PBEsol gives MgHfPtZn (space group P4_2/mmc, No. 131) an electronic density of states near the Fermi level (within about 0.4 eV) of 0.429 states/eV per atom.
HSE06 predicts that ordered Mg0.5Cd0.5TlF3 (space group P4/mmm, No. 123) (at 12 GPa) has an electron band mass of 0.42 m_0.
SCAN gives Sc4NiIn3 (space group P4/mmm) (spins ferromagnetic) an electronic density of states near the Fermi level (within about 0.4 eV) of 0.581 states/eV per atom, a DOS spin polarization near EF of 16.86 % and a maximum atom-resolved spin moment of 0.304 μ_B.
OFR2 gives TaV5 (space group P-3m1, No. 164) an electronic density of states near the Fermi level (within about 0.2 eV) of 1.619 states/eV per atom.
PBEsol gives Zr6AgAu (space group Pm-3) a formation energy from the elements of -0.2 eV atom⁻¹.
PBEsol gives CdSnO3 (space group R-3c) a formation energy from the elements of -1.5 eV atom⁻¹.
PBEsol+D3(BJ) gives 2H delafossite CuGaO2 an electron band mass of 0.46 m_0.
r2SCAN gives CrCu3 (space group Pmmn, No. 59) an electronic density of states near the Fermi level (within about 0.2 eV) of 0.434 states/eV per atom and a maximum atom-resolved spin moment of 3.610 μ_B.
AM05 predicts that ZrCoNi6 (space group P4/mmm, No. 123) has a net magnetic moment μ of 0.4 μB/atom.
PBEsol gives V2PdHgS4 (space group P312, No. 149) an electronic density of states near the Fermi level (within about 0.4 eV) of 0.425 states/eV per atom.
r2SCAN gives Ba2TcSe4 (space group I4/mmm, No. 139) (+1.2% biaxial strain parallel to (100)) a lattice parameter c of 16.98 angstrom, a volumetric mass density of 5.726 g cm⁻³, an avg. NN distance rNN of 2.750 angstrom, a shortest Tc nearest-neighbour distance of 2.398 angstrom, a maximum first-shell bond length around technetium of 2.736 angstrom and a strain along the (100) plane normal of -1.017 %.
OFR2 gives Nb3Mn5Co3Al (space group P3m1, No. 156) (remark: doubtful: it includes the strain energy of another functional's geometry) a formation energy from the elements of -0.2 eV atom⁻¹.
SCAN gives CrTi2SiC4 (space group P3m1, No. 156) (with the lattice vectors of WTi2SiC4) an electronic density of states near the Fermi level (within about 0.2 eV) of 0.088 states/eV per atom, a DOS spin polarization near EF of 99.95 % and a maximum atom-resolved spin moment of 2.197 μ_B.
r2SCAN predicts that TiMo (space group C2/m, No. 12) has a formation energy from the elements of -0.1 eV atom⁻¹.
PET-MAD-S 1.6+D3(BJ) (machine-learned potential) predicts that chalcopyrite CuAlS2 (space group I-42d, No. 122) has a cell volume per atom of 18 Å³ per atom. In the lab, it shows a volume of 18.57 Å³/atom (diffraction).
r²SCAN+D3(BJ) predicts that C6H8N2O2 (space group P21/c) (at 4 GPa) has a cell volume per atom of 7 Å³ per atom. Experimentally, C6H8N2O2 (P21/c) at ambient pressure has a volume of 9.13 Å³/atom (100 K, diffraction).